Computed values

[DFT (r2SCAN)] PtO2 (Pa-3): shear modulus of elasticity = 147 GPa, tensile modulus = 377 GPa
[DFT (r2SCAN)] Ag₂GeTeO₆ (R3): formation energy from the elements = -1.03 eV/atom
[DFT (PBEsol)] Ru2VGa (Fm-3m): shear modulus of elasticity = 123 GPa, tensile modulus = 319 GPa
[DFT (r2SCAN)] DyPdAuSi₂ (I4̄m2): crystal density = 9.91 g/cc, formation energy with respect to competing phases = -16 meV per atom, electronic DOS g(E_F) = 0.29 per eV per atom
[DFT (r2SCAN)] Sc₂OsCd (100) surface (Fm3̄m): E_vac − E_F = 3.38 eV
[RPBE] Pd₁₃Ge₂ (P1̄) (remark: on (11−2)): double-layer capacitance (RPBE) = 15.4 μF/cm², potential of zero charge (RPBE) = 0.17 V
[hybrid DFT (HSE06)] B3 MgS: V/N = 22.7 Å3/atom [experiment: MgS (Fm-3m): volume = 17.61 Å³/atom (diffraction)]
[r2SCAN+rVV10] Al6Ge5 (R-3c): V/N = 19.9 Å3/atom
[DFT (r2SCAN)] Ag3InF6 (P21/c): shear modulus of elasticity = 9 GPa, tensile modulus = 26 GPa
[r2SCAN+rVV10] perovskite CaNbO₃ (101) surface: surface formation energy = 1.54 J/m^2
[r2SCAN+rVV10] Ge₄(CO₃)Br₆·H₂O (P2₁/m): formation energy from the elements = -0.84 eV/atom
[hybrid DFT (HSE06)] M'-HoTaO₄ (remark: without spin-orbit coupling): electron complexity factor (HSE06) = 2.1, m_e* (HSE06, lightest direction) = 1.19 m_0, HSE06 electron effective mass along the heaviest direction = 2.52 m_0, HSE06 minimum direct CB1–CB2 splitting near the CBM = 0.14 eV, assured N_v*K* for electrons (HSE06) = 2.1, assured DOS mass m_d* for electrons from HSE06 = 2.95 m_0
[DFT (r2SCAN)] Ba₈Sr₇CaTi₁₆O₄₈ (112) surface (I4/mmm): surface formation energy = 1.34 J/m^2
[G0W0@r2SCAN] ordered GaTe₀.₅Se₀.₅ (P6̄m2), start: r²SCAN: smallest direct quasiparticle gap from G0W0 on top of r2SCAN = 1.24 eV, lowest direct bandgap relative to the fundamental bandgap (one-shot GW from r2SCAN) = 0.00 eV [experiment: GaTe0.5Se0.5 (alloy, monoclinic, C2/m): band gap = 1.8 eV (nanostructure, photoluminescence)]
[DFT (r2SCAN)] Ti₂CN (P4/mmm): shear modulus of elasticity = 214 GPa, tensile modulus = 513 GPa [experiment: Ti2CN (alloy, Fm-3m): Young's modulus = 430 GPa (sound velocity)]
[hybrid DFT (HSE06)] Be2Sn2As3P (C2): calculated minimum vertical gap between the valence and conduction bands = 1.54 eV
[DFT (r2SCAN)] Sc₂Fe₃Si (112̄0) surface (P6₃/mmc): surface formation energy = 2.12 J/m^2
[r2SCAN+rVV10] RuMo₇Se₁₆ (P1): shear modulus of elasticity = 29 GPa, tensile modulus = 73 GPa
[DFT (r2SCAN)] MnNiAs (112) surface (Pnma): E_vac − E_F = 4.44 eV
[r2SCANh] Sr15CdIn16O40 (P1): total magnetic moment per atom = 0.00 Bohr magnetons per atom
[r2SCAN+rVV10] ordered Mg₀.₂Hg₀.₈Te (Cmc2₁): V/N = 34.5 Å3/atom
[DFT (PBEsol)] Hf4C3 (R-3m): crystal density = 12.80 g/cc, formation energy with respect to competing phases = 42 meV per atom, electronic DOS g(E_F) = 0.30 per eV per atom
[DFT (r2SCAN)] Mg₂BiN (0001) surface (R3̄m) (remark: on the Mg side of (0001), nearest to Mg and N): kinetic barrier to dissociative adsorption of H₂ gas with the r2SCAN meta-GGA = 0.841 eV, r2SCAN energy of H₂ fragments coadsorbed on neighboring sites = -0.30 eV, energy of the H₂ dissociation transition state with the r2SCAN functional = 0.84 eV
[DFT (r2SCAN)] La₆Ir₃Ag (P2₁/m), neutral missing Ir atom, iridium chemical potential at its upper limit: E_form = 2.06 eV